Calculated properties

LAK predicts that SrFe12O19 (space group P63/mmc) has a V/N of 11.0 Å³/atom. As measured, it has a volume of 10.39 Å³/atom (diffraction).